Calculated properties

Task: estimate the LDA result for orthorhombic Cu<sub>2</sub>GeSe<sub>3</sub>.
Answer: electronic density of states near the Fermi level (within about 0.2 eV) 0.146 states/eV per atom

Task: estimate the PBE0-1/3 result for Sn<sub>3</sub>Si<sub>2</sub>Ge (Imm2, No. 44) ((001)-plane biaxial strain: -0.5%).
Answer: softest optical mode frequency at q = 0 (negative if unstable) 69.47 cm-1

Q: What does r2SCAN+D3(BJ) give for MgH<sub>4</sub>O<sub>2</sub>Br<sub>2</sub> (C2/m, No. 12) (in the unit cell of MgH<sub>4</sub>O<sub>2</sub>I<sub>2</sub>)?
A: The static dielectric constant ε<sub>0</sub> is 6.7.

Task: estimate the r2SCAN+rVV10 result for MnAsS4 (C2/m) (remark: without LO-TO splitting).
Answer: maximum zone-center phonon frequency (no LO-TO splitting) 382 cm-1

Q: What does optB88-vdW give for SrPtZnAl<sub>2</sub> (I4mm, No. 107)?
A: The E<sub>form</sub> is -0.72 eV/atom.

Q: What does vdW-DF-cx give for ordered Ti<sub>0.5</sub>Zr<sub>0.5</sub>B (Amm2, No. 38)?
A: The mean atomic volume is 12.0 Å³/atom.

Task: estimate the PBEsol result for CsRbHCl (R3m, No. 160) ((0001)-plane biaxial strain: +0.8%).
Answer: softest optical mode frequency at q = 0 (negative if unstable) 49.86 cm-1

Task: estimate the SevenNet-0+D3(BJ) (machine-learned potential) result for ZnCd2O3 (Cmc21).
Answer: mean atomic volume 15.0 Å³/atom

Q: What does r2SCAN give for TiCoSi (P-62m, No. 189) (under uniaxial strain of -1.2% in the [11-20] direction)?
A: The average lateral strain is 0.333 %.

Q: What does SCAN+rVV10 give for Lu<sub>3</sub>TaO<sub>7</sub> (C222<sub>1</sub>, No. 20) (in the unit cell of La<sub>3</sub>TaO<sub>7</sub>)?
A: The computed bandgap is 3.74 eV.

Q: What does MACE-MPA-0 (machine-learned potential) give for Ag<sub>2</sub>Ru<sub>5</sub> (I4/mmm, No. 139)?
A: The compression modulus is 179 GPa.

Task: estimate the PET-OMAD-S (machine-learned potential) result for Ga7AlN8 (R3m).
Answer: mean atomic volume 11.3 Å³/atom

Task: estimate the PBEsol result for ordered CaAl<sub>0.5</sub>Ga<sub>0.5</sub>TaO<sub>5</sub> (C2, No. 5).
Answer: static dielectric constant ε<sub>0</sub> 32.0

Task: estimate the HSE12 result for CrAu<sub>2</sub>Pd (P4/mmm, No. 123).
Answer: electronic density of states near the Fermi level (within about 0.2 eV) 0.274 states/eV per atom, spin polarisation near the Fermi level 38.53 % and largest on-site spin moment 4.167 μB

Task: estimate the r2SCAN result for CrMn<sub>2</sub>Ga (Fm-3m, No. 225) ((001)-plane biaxial strain: +1.2%) (remark: doubtful: the run may have ended in a false, metastable or unconverged electronic or spin state).
Answer: ρ 6.255 g cm⁻³, avg. NN distance r<sub>NN</sub> 2.713 Å, minimum first-shell distance around Ga 2.713 Å, distance from gallium to the furthest atom in its first coordination sphere 2.713 Å and out-of-plane strain normal to (001) 1.597 %

Task: estimate the r2SCAN+D3(BJ) result for HfZrSnS<sub>6</sub> (Cm, No. 8).
Answer: a 19.11 Å, unit cell dimension b 3.646 Å, unit cell dimension c 5.910 Å, ρ 4.684 g cm⁻³, avg. NN distance r<sub>NN</sub> 2.529 Å and lattice angle β of the conventional cell 90.78 degrees

Task: estimate the PET-MAD-S 1.6 (machine-learned potential) result for ordered Ga<sub>0.75</sub>Al<sub>0.25</sub>P<sub>0.5</sub>Sb<sub>0.5</sub> (P3m1, No. 156) (remark: without LO-TO splitting).
Answer: maximum zone-center phonon frequency (no LO-TO splitting) 384 cm-1

Task: estimate the HSE06 result for LaAu<sub>2</sub>Pb<sub>2</sub> (I4/mmm, No. 139).
Answer: softest optical mode frequency at q = 0 (negative if unstable) -42.52 cm-1

Q: What does PBEsol give for Ca<sub>2</sub>AgGa (P4/mmm, No. 123)?
A: The E<sub>form</sub> is -0.37 eV/atom.

Q: What does HSE06 give for AuCu4Ag (F-43m)?
A: The ν<sub>VRH</sub> is 0.347, the polycrystalline longitudinal sound velocity is 3.940 km s⁻¹, the polycrystalline transverse sound velocity is 1.908 km s⁻¹ and the θ<sub>D</sub> from the mean sound velocity is 265.3 K.

Q: What does SevenNet-l3i5 (machine-learned potential) give for CoNi<sub>2</sub>Al<sub>3</sub> (P-3m1, No. 164)?
A: The E<sub>form</sub> is -0.67 eV/atom.

Q: What does WC give for wurtzite ZnTe?
A: The mean atomic volume is 27.7 Å³/atom.
In experiments on it, the volume is 27.59 Å³/atom (diffraction).

Task: estimate the PET-OMAD-S (machine-learned potential) result for γ-TiCu (P4/nmm) (+1.2% biaxial strain in the (100) plane) (remark: without LO-TO splitting).
Answer: maximum zone-center phonon frequency (no LO-TO splitting) 299 cm-1

Task: estimate the RPA@r2SCAN result for CaIrCoSi<sub>2</sub> (I-4m2, No. 119).
Answer: E<sub>form</sub> -0.69 eV/atom